Within HISS, KLi₂F₃ [No. 71] (-1.6% (010) biaxial strain) is found to have a calculated bandgap energy of 10.80 eV.

Within r²SCAN+D4, Li2TlPO4 [I-42m] is found to have a calculated bandgap energy of 3.88 eV.

Within DD-r²SCANH, KCaClBr₂ [No. 63] is found to have a calculated bandgap energy of 7.72 eV.

CoSi [No. 12] was studied in SCAN, where its calculated bandgap energy equals 0.00 eV.

Within r²SCAN+rVV10, LaTi₂CoIr [No. 63] is found to have a calculated bandgap energy of 0.00 eV.

Y2CrN [R-3m] (+3% biaxial strain in the (0001) plane) was studied in HSE06, where its calculated bandgap energy equals 0.00 eV.

Within HSEsol, ScAgCuSi [No. 216] (lattice parameters set to ScAgCuAl values) is found to have a calculated bandgap energy of 0.00 eV.

Within MN15, BeZn3S4 [I-42m] is found to have a calculated bandgap energy of 5.49 eV.

Within ωB97X, GaAl₂N₃ [No. 139] is found to have a calculated bandgap energy of 8.97 eV. Experiment gives GaAl2N3 (alloy, P63mc) a band gap of 4.87 eV (film, optical transmittance and reflectance).

Within GFN1-xTB (tight binding), ordered Ge₀.₂₅Si₀.₇₅ [No. 115] is found to have a calculated bandgap energy of 0.42 eV.

Within HSE06, InGa2Al3P6 [P-4m2] (at 1.5 GPa) is found to have a calculated bandgap energy of 2.24 eV.

MAX-phase Zr₂InN (+0.75% uniaxial deformation along [0001]) was studied in HSE06, where its calculated bandgap energy equals 0.00 eV.

ordered InPSTe₂.₅Se₀.₅ [No. 1] (+0.5% uniaxial deformation along [010]) was studied in mTASK, where its calculated bandgap energy equals 1.68 eV.

ordered Sn₀.₁₂₅Si₀.₈₇₅ [No. 8] was studied in HSE06, where its calculated bandgap energy equals 0.79 eV.

Within HSE06, wurtzite CdO [No. 186] is found to have a calculated bandgap energy of 1.10 eV. Experiment gives CdO (Fm-3m) an optical gap of 2.5 eV.

Within N12, Fr2NaGaCl3F3 [Fmm2] is found to have a calculated bandgap energy of 3.74 eV.

Within PBEsol, NaBiTi₂O₆ [No. 25] (remark: doubtful: it relaxed to a cell whose proportions differ from the given one's by over 8%) is found to have a calculated bandgap energy of 2.60 eV. In experiments on Na0.5Bi0.5TiO3 (alloy, R3c), the optical gap is 3.03 eV (ceramic, direct-gap Tauc plot, UV-visible Tauc plot).

Within HSEsol, AlTaSe4 [P2/c] is found to have a calculated bandgap energy of 0.00 eV.

Within HSE06, Nb2O5 [C2/m] (remark: doubtful: a label or description may not fit the structure that was computed) is found to have a calculated bandgap energy of 3.99 eV. In the lab, Nb2O5 (phase not stated) shows a band gap of 3.49 eV.

TiAu2 [I4/mmm] (+1.2% biaxial strain in the (100) plane) was studied in mBEEF, where its calculated bandgap energy equals 0.00 eV.

Within HSE06, ordered Ta₅Mo₀.₅W₀.₅ [No. 12] (-0.75% (001) biaxial strain) is found to have a calculated bandgap energy of 0.00 eV.

Zr₂AlC [No. 160] was studied in PBEsol, where its calculated bandgap energy equals 0.00 eV.

Within LDA, Cs2Ga2BrCl5 [P1] is found to have a calculated bandgap energy of 3.40 eV.

Within DD-RSH-CAM, IBr₃ [No. 2] (under 1 GPa pressure) is found to have a calculated bandgap energy of 2.41 eV.